## ZrNbN [P4/nmm]
r²SCAN results
ρ_calc: 7.58 g/cm3
energy relative to the most stable decomposition products: 41 meV per atom
crystal binding energy relative to isolated atoms: 6.88 eV/atom
N(E_F): 0.46 per eV per atom

## GeSi2O6 [P32]
HSE06 results
calculated min. direct gap: 6.57 eV

## CaV2O4 [I41/a]
r2SCAN+U results
modulus of elasticity in shear: 39 GPa
modulus of elasticity: 105 GPa

## TiSF [Pmmn]
r2SCAN+rVV10 results
cell volume per atom: 16.2 Å³/atom

## Pb7Sb2F20 [C2/m]
r2SCAN+rVV10 results
ρ_calc: 7.37 g/cm3
energy relative to the most stable decomposition products: 27 meV per atom
crystal binding energy relative to isolated atoms: 4.11 eV/atom

## orthorhombic calcium hafnate, gap: G0W0, wavelength: 589, thickness: 500
G₀W₀@r2SCAN results
calculated G0W0 band gap used for the scissor correction of the spectrum: 6.91 eV

## Be4PoTe3 [P-43m], temperature: 300
HSE06 results
c-axis lattice thermal conductivity at 300 K from the Boltzmann transport equation with HSE06: 44.49 W m⁻¹ K⁻¹

## CaZrP2O8 [I-4m2], temperature: 300, grain: 20
Boltzmann equation in PET-MAD, on a structure that the potential relaxed and DFT didn't results
wave-like tunneling fraction of κ_L at 300 K from the Boltzmann transport equation with a machine learning potential: 2.76 %
4-phonon scattering normalised by total scattering for heat-transporting modes at 300 K (phonon Boltzmann equation, MLFF): 6.2 %
MLIP-BTE mean free path Λ_50 at 50% thermal conductivity accumulation at 300 K: 31.8 nm
κ_L along a at 300 K (MLIP, BTE): 9.41 W m⁻¹ K⁻¹
lattice thermal conductivity κ_b at 300 K from BTE calculations with an ML potential: 9.41 W m⁻¹ K⁻¹
c-axis lattice thermal conductivity at 300 K from the Boltzmann transport equation with a machine-learned potential: 15.85 W m⁻¹ K⁻¹

## ZrSn3O8 [Immm], temperature: 300
r²SCAN results
lattice thermal conductivity along the most conductive direction at 300 K (BTE, r2SCAN): 33.67 W m⁻¹ K⁻¹
isotopically pure average lattice thermal conductivity at 300 K (r2SCAN, BTE): 29.24 W m⁻¹ K⁻¹
Γ_4ph/Γ_total of heat-carrying phonons at 300 K (r2SCAN, BTE): 4.0 %
phonon MFP at 50% of cumulative κ_L at 300 K from the Boltzmann transport equation with r2SCAN: 66.7 nm
a-axis lattice thermal conductivity at 300 K (r2SCAN, phonon BTE): 25.55 W m⁻¹ K⁻¹
b-axis lattice thermal conductivity at 300 K from the Boltzmann transport equation with r2SCAN: 25.43 W m⁻¹ K⁻¹

## Ge4MoO11 [P-1], (100) surface
PBEsol results
E_vac − E_VBM: 7.69 eV

## Sr6PbFe4O10Br4Cl2 [P-4m2], (101) surface
r2SCAN+U results
remark: may be polar
surface formation energy: 0.73 J m⁻²

## alpha-tin(II) selenide [Pnma]
r2SCAN+rVV10 results
cell volume per atom: 26.9 Å³/atom
experiment: SnSe (Fm-3m): volume 27.27 Å³/atom (diffraction)

## Y3Ga2Ge2 [Immm]
r²SCAN results
E_f: -0.88 eV/atom

## Zn3TeS2 [Cmc21]
r2SCAN+rVV10 results
modulus of elasticity in shear: 31 GPa
modulus of elasticity: 81 GPa

## LiTa8Mo4N16 [P4/mmm]
r2SCAN+rVV10 results
E_f: -1.07 eV/atom

## KNa8V3O3S9 [Cc]
PBEsol results
energy relative to the most stable decomposition products: 8 meV per atom